Simulation summary

Task: estimate the r2SCAN meta-GGA result for trigonal Sn2SSe3 [No. 164] (P-3m1 order with 25% unlike pairs) (remark: doubtful: it includes the strain energy of another functional's geometry).
Answer: energy relative to the ordered P3m1 structure -0.133 meV atom⁻¹

Task: estimate the SevenNet-l3i5+D3(BJ) (machine-learned potential) result for 3C-silicon carbide [No. 216].
Answer: volume 10 Å^3/atom
Measurements on SiC (F-43m) find a volume of 10.35 Å³/atom (diffraction).

Q: What does HSE06@PBE give for trigonal AlGaN2 [No. 156]?
A: The computed smallest direct gap is 3.887 eV.

Task: estimate the revPBE+D3(BJ) result for monoclinic Zn3CdO4 [No. 6] (remark: doubtful: it includes the strain energy of another functional's geometry).
Answer: enthalpy of formation -1.2 eV per atom

Q: What does SevenNet-l3i5 (machine-learned potential) give for cubic PbTiBa2O6 [No. 225]?
A: The v_L (polycrystal) is 5.830 km s⁻¹, the transverse sound velocity v_t of the polycrystalline aggregate is 3.300 km s⁻¹ and the Debye temperature from elastic wave velocities is 445.6 K.

Task: estimate the DFT (PBE) result for CsAgGe2Cl6 [P4/mmm] (remark: doubtful: it includes the strain energy of another functional's geometry).
Answer: enthalpy of formation -0.9 eV per atom

Task: estimate the DFT (PBEsol) result for orthorhombic Al3GaAs4 [No. 38].
Answer: maximum distance from Ga to its first-shell neighbors 2.458 Å

Q: What does PET-OMat-S (machine-learned potential) give for a free-standing 2D crystal of MgC12?
A: The lowest zone-center optical phonon frequency (negative if imaginary) is 41.70 cm-1.